Simulation summary

formula & symmetry & system & method & remark & result & experiment \\
\hline
ScSbSeTe$_{2}$ & - & two-dimensional crystal & optB88-vdW & - & E$_{form}$ -0.72 eV/atom & - \\
monoclinic Cd$_{3}$Zn$_{3}$S$_{5}$Se & Cm, monoclinic & (001) in-plane biaxial strain of -0.5% & PBEsol & - & unit-cell edge length a 19.59 Å; b 3.949 Å; lattice parameter c 6.942 Å; calculated density 4.812 g/cm3; mean distance to the closest neighbouring atom 2.376 Å; smallest first-neighbour distance of selenium 2.440 Å & - \\
rhombohedral copper(I) gallium oxide & R3m, rhombohedral & under biaxial strain of +2.4% in the (10$\bar{1}$0) plane, other dimensions fixed & SevenNet-l3i5 (machine-learned potential) & - & strain energy 8.313 meV/atom; mean in-plane stress σ$_{∥}$ (positive = tensile) 4.104 GPa & - \\
orthorhombic zirconium disulphide & Pca2$_{1}$, orthorhombic & -1.5% axial strain in the [100] direction & GFN1-xTB (tight binding) & doubtful & average electron effective mass 2.72 m_e & - \\
titanium(IV) oxide(B) & C2/m, monoclinic & (001) in-plane biaxial strain of -3% & LDA & - & strain energy 26.52 meV/atom; mean in-plane stress σ$_{∥}$ (positive = tensile) -12.13 GPa & - \\
hexagonal intermetallic RhCo$_{2}$ & P$\bar{6}$m2, hexagonal & - & PBE & - & volume per atom 12.2 Å³/atom & - \\
CsCl-type TiFe & - & - & PBE & - & volume per atom 12.9 Å³/atom & volume 13.18 Å³/atom (diffraction) \\
trigonal indium gallium sulfide (InGa$_{3}$S$_{4}$) & P3m1, trigonal & +1.5% axial strain in the [1$\bar{1}$00] direction & HSE06@PBE & - & calculated E$_{g}$ (direct) 1.879 eV & - \\
germanium & - & - & PET-OMAD-S (machine-learned potential) & - & volume per atom 22.8 Å³/atom & volume 22.64 Å³/atom (298 K, diffraction) \\
rhombohedral Sn$_{3}$Ge$_{3}$As$_{8}$ & R$\bar{3}$m, rhombohedral & 2 GPa & r2SCAN & - & calculated band gap 0.00 eV & - \\
orthorhombic Nb$_{3}$V$_{2}$CN$_{4}$ & Amm2, orthorhombic & (010) in-plane biaxial strain of +4.5% & LDA (VWN) & - & DOS near E$_{F}$ (about ±0.2 eV) 0.429 states/eV per atom & - \\
tetragonal magnesium cobalt nickel carbide (Mg$_{2}$Co$_{3}$Ni$_{3}$C$_{2}$) & P$\bar{4}$m2, tetragonal & - & PET-OMat-S (machine-learned potential) & - & bulk modulus B 182 GPa & - \\
trigonal GaB$_{2}$N$_{2}$Sb & P3m1, trigonal & - & LDA & - & DOS near E$_{F}$ (about ±0.2 eV) 0.146 states/eV per atom & - \\
tetragonal GeW$_{2}$ & I4/mmm, tetragonal & - & PBE & - & bulk modulus B 229 GPa & - \\
In2Ca2AsSb & P4mm & - & PBE & - & calculated density 4.708 g/cm3; mean distance to the closest neighbouring atom 2.870 Å; unit-cell edge length a 5.069 Å; lattice parameter c 6.952 Å; d$_{avg}$ (In site to first-shell neighbours) 3.246 Å & - \\
trigonal Sn$_{3}$Si$_{7}$C$_{2}$ & P3m1, trigonal & - & PBE & - & calculated band gap 0.00 eV & - \\
In5GaN6 & P31m & - & r2SCAN & - & volume per atom 14.8 Å³/atom & - \\
tetragonal tantalum zirconium nitride (TaZr$_{2}$N$_{3}$) & I4/mmm, tetragonal & +1.5% axial strain in the [100] direction & PBEsol & - & DOS near E$_{F}$ (about ±0.2 eV) 0.357 states/eV per atom; tension-positive uniaxial stress 4.134 GPa & - \\
rhombohedral CsCdP$_{3}$O$_{6}$ & R3, rhombohedral & - & PBEsol & - & hole eff. mass (directional harmonic avg.) 1.088 m_e; G$_{VRH}$ 19.96 GPa; polycrystalline Young's modulus (Hill) 51.35 GPa; C$_{11}$ 52.84 GPa; C$_{12}$ 27.21 GPa & - \\
tetragonal niobium sulfide (Nb$_{2}$S$_{5}$) & I4/mmm, tetragonal & - & SevenNet-l3i5 (machine-learned potential) & without LO-TO splitting & highest-frequency Γ mode without LO–TO splitting 481 cm-1 & - \\
rhombohedral GeBi$_{2}$Se$_{2}$Te$_{2}$ & R3m, rhombohedral & - & PET-MAD-S 1.6 (machine-learned potential) & - & G$_{VRH}$ 11.77 GPa; polycrystalline Young's modulus (Hill) 31.82 GPa; C$_{11}$ 52.37 GPa; C$_{12}$ 27.62 GPa; C$_{13}$ 30.27 GPa; C$_{33}$ 42.16 GPa & - \\
rhombohedral scandium aluminum nitride (Sc$_{2}$AlN$_{3}$) & R3, rhombohedral & at the lattice parameters of In$_{2}$AlN$_{3}$ & LDA & doubtful & average electron effective mass 1.13 m_e & - \\
InGaSeTe & - & two-dimensional crystal & PBE & doubtful & E$_{vac}$ − E$_{CBM}$ 4.82 eV & - \\
cubic lithium tungsten chloride (Li$_{3}$WCl$_{6}$) & Fm$\bar{3}$m, cubic & - & PBEsol & - & calculated band gap 0.00 eV & - \\